When CHf2In MAX phase is calculated with optB86b-vdW, the compressional wave velocity vp is 4.82 km s⁻¹, the shear sound velocity is 2.90 km s⁻¹ and the Debye temperature is 367 K. In the lab, CHf2In (P63/mmc) shows a Debye temperature of 330 K (211 MAX phase, calorimetric).
We ran PBE0 on Na2O3Si [Cmc2_1] and found that its computed band gap Eg is 6.45 eV.
When zabuyelite (Li2CO3) [C2/c] is calculated with DFT-PBEsol, the formation energy from the elements is -1.96 eV per atom. Measurements on it find a formation enthalpy of -2.1 eV/atom (thermochemical compilation).
We ran r2SCAN+D3 on claudetite (As2O3) [P2_1/c] and found that its cell volume per atom is 15.5 Å³ per atom. In the lab, it shows a volume of 16.25 Å³/atom (100 K, diffraction).
When rutile F2Zn [P4_2/mnm] is calculated with r2SCAN+D3, the computed band gap Eg is 4.28 eV. In experiments on it, the band gap is 7.0 eV.
When D8m Si3V5 is calculated with rVV10, the cell parameter a is 9.416 Å and the c is 4.739 Å. In experiments on Si3V5 (I4/mcm), a = 9.41, c = 4.747 Å (W5Si3 type).
We ran PBE0 on kieserite-type FeSO4·H2O and found that its shear modulus of a randomly oriented polycrystal is 25.3 GPa, its Young's modulus of a randomly oriented polycrystal is 64.5 GPa, its ν (polycrystalline) is 0.277, its C11 is 119 GPa, its C12 is 56.1 GPa and its C13 is 29.9 GPa.
We ran vdW-DF-cx on B2 TiCo [Pm-3m] and found that its shear modulus of a randomly oriented polycrystal is 61.0 GPa, its Young's modulus of a randomly oriented polycrystal is 164 GPa, its ν (polycrystalline) is 0.345, its C11 is 250 GPa, its C12 is 140 GPa and its C13 is 140 GPa. In experiments on it, the shear modulus is 54 GPa, the Young's modulus is 143 GPa, the C11 is 203 GPa (rectangular parallelepiped resonance) and the C12 is 129 GPa (rectangular parallelepiped resonance).
We ran vdW-DF-cx on AgBiBr6Cs2 [Fm-3m] and found that its computed band gap Eg is 1.16 eV. In the lab, it shows a band gap of 1.95 eV (double perovskite, diffuse reflectance).
When IrNa2O3 [C2/m] is calculated with DFT-PBEsol, the computed band gap Eg is 0.00 eV. Experiment gives IrNa2O3 (C2/m) a band gap of 0.34 eV (monoclinic layered honeycomb, single crystal, 130 K, angle-integrated photoemission with in-situ potassium deposition).
When B3CsGeO7 [Pna2_1] is calculated with BEEF-vdW, the formation energy from the elements is -2.23 eV per atom.
We ran rVV10 on garnet-type Al2Co3O12Si3 and found that its computed smallest valence-to-conduction band separation at the same k-point is 1.21 eV.